crystal, symmetry, case, observed, functional, remark, result
PdPtAgZn, "I4/mmm, #139", -, -, DFT-PBEsol, without LO-TO splitting, highest zone-center phonon 223 cm-1
HgPb4Se5, R-3m, -, -, DFT-r2SCAN, doubtful, electron effective mass 0.25 m_e
C9Fe3O9Te2, "P-1, #2", external pressure of 1 GPa, C9Fe3O9Te2 (P-1) at ambient pressure: volume = 17.23 Å³/atom (diffraction), rVV10, -, volume 15.6 Å³/atom
Ru4AuGa5, "P4/mmm, #123", -, -, PET-MAD-S 1.6 (machine-learned potential), without LO-TO splitting, highest zone-center phonon 235 cm-1
Ag2ZnSiS2Te2, "Cm, #8", -, -, DFT-HSE06, -, density 5.184 g/cm³; mean distance to the nearest neighbour 2.375 Å; lattice constant a 12.51 Å; lattice constant b 8.033 Å; lattice constant c 8.015 Å; β of the conventional cell 90.88 °
Ba2MnO4, I4/mmm, -, -, DFT-r2SCAN, -, formation energy -2.70 eV/atom
WCo4NiSi9, R3m, "-3.6% uniaxial strain along [1-100], other dimensions held", -, DFT-HSE06, -, density of states within about 0.4 eV of the Fermi level 0.252 states/eV per atom
CaCoS2O8, "C2/m, #12", -, -, DFT-HSE06, -, lattice constant a 8.086 Å; lattice constant b 5.228 Å; lattice constant c 7.120 Å; density 3.216 g/cm³; mean distance to the nearest neighbour 1.582 Å; β of the conventional cell 92.44 °